DFT results

Crystal & Space group & System & Functional & Remark & Result & observed \\
\hline
Mg2SnBr6 & - & sheet & LDA+U & - & electron affinity χ 3.8 eV & - \\
La$_{3}$In$_{4}$Cl & I4/mcm, #140 & under biaxial strain of -4.5% in the (100) plane & PBEsol & - & V/N 25 Å³/atom & - \\
Fe$_{3}$Co$_{2}$NbO$_{8}$ & C2, #5 & - & PBE+U & - & E$_{form}$ -1.9 eV atom⁻¹ & - \\
Ga$_{2}$SeS & P3m1, #156 & - & PET-MAD-S 1.6+D3(BJ) (machine-learned potential) & - & V/N 23 Å³/atom & - \\
Ba$_{3}$RhNbO$_{7}$ & I4mm, #107 & under biaxial strain of +2.4% in the (100) plane & PBEsol & - & elastic strain energy 11.14 meV atom⁻¹; average in-plane normal stress (+ tensile, − compressive) 5.040 GPa & - \\
TaVRu2 & P4/mmm & -0.75% biaxial strain in the (001) plane & LDA & - & computed band gap 0.0 eV & - \\
Sc$_{3}$InGa$_{2}$N$_{6}$ & C2/m, #12 & C2/m ordering, 53% unlike pairs & HSE06 & - & computed band gap 2.8 eV & - \\
CoSe & P6$_{3}$/mmc, #194 & uniaxially strained by -3.6% along [0001] & PBEsol & - & V/N 14 Å³/atom & unstrained CoSe (P63/mmc): volume 15.12 Å³/atom (diffraction) \\
CrNb$_{2}$CN$_{2}$ & Immm, #71 & - & PBE & - & net spin moment 0.4 μB per atom & - \\
LiCu4BiO4 & C2 & -0.5% biaxial strain in the (001) plane & MACE-MPA-0 (machine-learned potential) & - & V/N 14 Å³/atom & - \\
NbTiGe$_{2}$Si$_{2}$ & F222, #22 & - & LAK & - & electronic density of states near the Fermi level (within about 0.2 eV) 0.263 states/eV per atom & - \\
PbZrO$_{3}$ & P4mm, #99 & - & PBEsol & doubtful: it includes the strain energy of another functional's geometry & relative total energy (Pm$\bar{3}$m phase taken as zero) -37.92 meV atom⁻¹ & - \\
BaSrTi$_{2}$O$_{6}$ & P4/mmm, #123 & uniaxially strained by +2.4% along [100] & r²SCAN & - & V/N 13 Å³/atom & - \\
ScIn$_{2}$AlO$_{6}$ & R3, #146 & uniaxially strained by +1% along [0001] & PBEsol & doubtful & orientationally averaged effective hole mass (harmonic average) 2.271 m_e & - \\
CdSiAs$_{2}$ & P3m1, #156 & - & rev-vdW-DF2 & - & electronic density of states near the Fermi level (within about 0.2 eV) 0.355 states/eV per atom; mean Fermi velocity ⟨v$_{F}$⟩ 4.149 10⁵ m/s & - \\
CdHgTe$_{2}$ & P$\bar{4}$m2, #115 & uniaxially strained by -1% along [100] & Stillinger-Weber (force field) & without LO-TO splitting & maximum zone-center phonon frequency (no LO-TO splitting) 195 cm-1 & - \\
ZnGeN$_{2}$ & P$\bar{6}$m2, #187 & - & rev-vdW-DF2 & - & lattice parameter along the a axis 3.298 Å; lattice constant c 5.553 Å; theoretical density 5.271 g cm⁻³; average distance from each atom to its closest neighbor 1.904 Å & - \\
TlAlTe$_{2}$ & I4/mcm, #140 & - & r²SCAN & - & theoretical density 6.305 g cm⁻³; average distance from each atom to its closest neighbor 2.842 Å; lattice parameter along the a axis 8.649 Å; lattice constant c 6.851 Å; mean Al-site bond distance (CN = 4) 2.647 Å & - \\
Sc$_{3}$Ga$_{2}$N$_{5}$ & R$\bar{3}$m, #166 & - & PBE & - & computed band gap 0.6 eV & - \\
InGa$_{2}$AlO$_{6}$ & R3, #146 & under biaxial strain of -1.2% in the (0001) plane & revTPSS & - & computed minimum direct band gap 3.050 eV & - \\
Sc$_{2}$Ni$_{2}$Sn & P4/mbm, #127 & - & PBE & - & E$_{form}$ -0.6 eV atom⁻¹ & - \\
t-HfO$_{2}$ & - & - & r²SCAN & - & V/N 11 Å³/atom & HfO2 (P21/c): volume 11.53 Å³/atom (diffraction) \\
wurtzite GaN & P6$_{3}$mc, #186 & under biaxial strain of -0.75% in the (0001) plane & PBE+D3(BJ) & - & orientationally averaged effective hole mass (harmonic average) 0.417 m_e; elastic strain energy 1.767 meV atom⁻¹; average in-plane normal stress (+ tensile, − compressive) -3.194 GPa & unstrained GaN (P63mc): hole mass 0.6 m_e (density-of-states) \\
LiAuAgAl & F-43m & - & PBE+D3(BJ) & - & electronic density of states near the Fermi level (within about 0.2 eV) 0.263 states/eV per atom; mean Fermi velocity ⟨v$_{F}$⟩ 12.17 10⁵ m/s & - \\